With HSEsol, we obtain for ordered AlP0.5Sb0.5(11-20) [P3m1] (4.1 Å film) a calculated band gap of 2.35 eV.

Calculations on a Se atom occupying a S lattice site (Se_S) (site 2 of 4) in SnHfS4 [P3m1] (1 in 16) with PBE+D3(BJ) yield a lattice constant a of 3.644 Å, a lattice constant c of 11.72 Å, a mean distance from the doped site to its 3 nearest neighbours of 2.680 Å and a change in volume per atom of 1.011 %.

With LAK, we obtain for a neutral C-on-Si antisite (C_Si) (site 2 of 4) in TiSiC2 [P3m1] (48-atom cell, from the pure elements) (remark: doubtful: it includes the strain energy of another functional's geometry) a defect formation energy of 4.45 eV.

With PBE, we obtain for filled skutterudite Os4EuSb12 (remark: doubtful) a density of states within about 0.4 eV of the Fermi level of 0.567 states/eV per atom and a spin polarisation near the Fermi level of 26.93 %.

With PBEsol, we obtain for hcp cobalt(0001) [P63/mmc] (4.0 Å film) a mean distance to the nearest neighbour of 2.359 Å, a distance between the film's outermost nuclei of 1.887 Å and a shortest distance between two atoms of 2.359 Å.

Calculations on a P atom occupying a Se lattice site (P_Se) in beta-indium monoselenide (1 in 16) with B3LYP yield a calculated widest gap near the Fermi level of 0.566 eV and a calculated gap between filled and empty levels of 0.000 eV. Measurements on undoped InSe (P63/mmc) find a band gap of 1.34 eV (12 K, photoluminescence).

With PET-MAD-S 1.6 (machine-learned potential), we obtain for Zn4CdMgO5Cl [P1] (close pair) an interaction energy of the pair (negative for attraction) of 1.250 eV.

With PBEsol, we obtain for ordered In0.5Sc0.5N(11-20) [P3m1] (7.1 Å film) an ionization energy of 4.65 eV.

With PBE+D3(BJ), we obtain for a sheet of ordered Mg0.5Zn0.5Cl2 [C2/m] (2 layers) an electron affinity of 3.37 eV.

With PBEsol, we obtain for a Cr atom occupying a vanadium lattice site (Cr_V) in V2CP MAX phase (6.25% Cr) a density of states within about 0.4 eV of the Fermi level of 0.499 states/eV per atom, a spin polarisation near the Fermi level of 2.76 %, a net spin moment of the cell of 0.533 μB and a largest spin moment on one atom of 0.414 μB.

Calculations on W5Nb3 [Im-3m] with r2SCAN yield a bulk modulus of 262 GPa.

Calculations on the (110) surface plane of aluminum tantalate (AlTaO4) [I41md] (9.2 Å film) with LDA yield an electron affinity of 5.32 eV.

Calculations on the (100) surface of Ge2Si [Imma] (5.9 Å film, hydrogen-capped) with revPBE yield an ionization energy of 4.56 eV.

With HSE06@PBE, we obtain for zinc-blende gallium nitride(110) (9.5 Å film) a calculated band gap of 2.83 eV. Measurements on bulk GaN (zincblende, F-43m) find a band gap of 3.27 eV (direct).

Calculations on TlCsClI(110) [P4mm] (10.6 Å film) with LDA yield a calculated band gap of 2.78 eV.

Calculations on SnGeSi4(010) [Imm2] (6.0 Å film, hydrogen-capped) with r2SCAN yield a calculated band gap of 1.20 eV.

Calculations on ordered Hf0.5Zr0.5O2(010) [Pmmn] (5.4 Å film) with revPBE yield an electron affinity of 1.95 eV.

Calculations on the (11-20) surface of TiP-type HfP [P63/mmc] (5.4 Å film) with r2SCAN yield a surface energy of 1.84 J/m2.

With r2SCAN, we obtain for SnZrSe4 [P2/m] (remark: doubtful: it includes the strain energy of another functional's geometry) an energy of formation of -0.93 eV/atom.

Calculations on Sn4Ni3 [C2/m] with PBEsol yield a lattice constant a of 12.12 Å, a lattice constant b of 4.033 Å, a lattice constant c of 5.189 Å, a density of 8.839 g/cm³, a mean distance to the nearest neighbour of 2.571 Å and a β of the conventional cell of 105.3 °. Experiment gives it a = 12.214, b = 4.06, c = 5.219 Å (diffraction, on the paper's own axes) and a density of 8.65 g/cm³ (298 K).

Calculations on the (110) surface of LiI [Fm-3m] (10.5 Å film) with LDA (remark: doubtful: it includes the strain energy of another functional's geometry) yield a surface energy of 0.31 J/m2.

Calculations on the (010) surface of CrVP2 [Imm2] (4.7 Å film) with PBE (remark: doubtful) yield a density of states within about 0.2 eV of the Fermi level of 1.357 states/eV per atom.

Calculations on the (110) surface plane of niobium phosphide (NbP) [I41md] (5.9 Å film) with rSCAN (remark: doubtful: it includes the strain energy of another functional's geometry) yield a surface energy of 2.27 J/m2.

With PBE, we obtain for the (001) surface plane of silver (Ag) (10.1 Å film) a density of states within about 0.2 eV of the Fermi level of 0.262 states/eV per atom.

With MACE-MPA-0 (machine-learned potential), we obtain for neutral O in an interstitial position (O_i) in ordered Al0.2Sc0.8N [R-3m] (40-atom cell, from the pure elements) a defect formation energy of 0.94 eV.

Calculations on Ta2Be(101) [I4/mcm] (7.5 Å film) with PBEsol yield a surface energy of 3.11 J/m2.

With PBEsol, we obtain for a P atom occupying a Si lattice site (P_Si) in wurtzite silicon carbide (under -0.75% of biaxial strain in the (0001) plane, 1 in 18) a lattice constant a of 3.052 Å, a lattice constant c of 5.062 Å, a mean distance from the doped site to its 4 nearest neighbours of 1.819 Å and a change in volume per atom of -0.175 %.

Calculations on ordered CdTe0.375Se0.625 [Cm] with PBE yield a density of 5.424 g/cm³, a mean distance to the nearest neighbour of 2.719 Å, a lattice constant a of 15.56 Å, a lattice constant b of 8.990 Å, a lattice constant c of 7.343 Å and a β of the conventional cell of 90.01 °.

With PBE, we obtain for GeSiC2 [R3m] a lattice constant a of 3.183 Å and a lattice constant c of 15.60 Å.

With PBE, we obtain for ilmenite sodium niobate(10-11) (8.9 Å film) a surface energy of 0.57 J/m2.

With r2SCAN, we obtain for ordered Mg0.5Zn0.5O(11-20) [P3m1] (8.2 Å film) a mean distance to the nearest neighbour of 1.920 Å, a distance between the film's outermost nuclei of 6.534 Å and a shortest distance between two atoms of 1.864 Å.

Calculations on a vanadium atom occupying a Nb lattice site in C40 niobium disilicide (16.7% V) with PBEsol yield a lattice constant a of 4.730 Å, a lattice constant c of 6.536 Å, a mean distance from the doped site to its 10 nearest neighbours of 2.648 Å and a change in volume per atom of -2.018 %.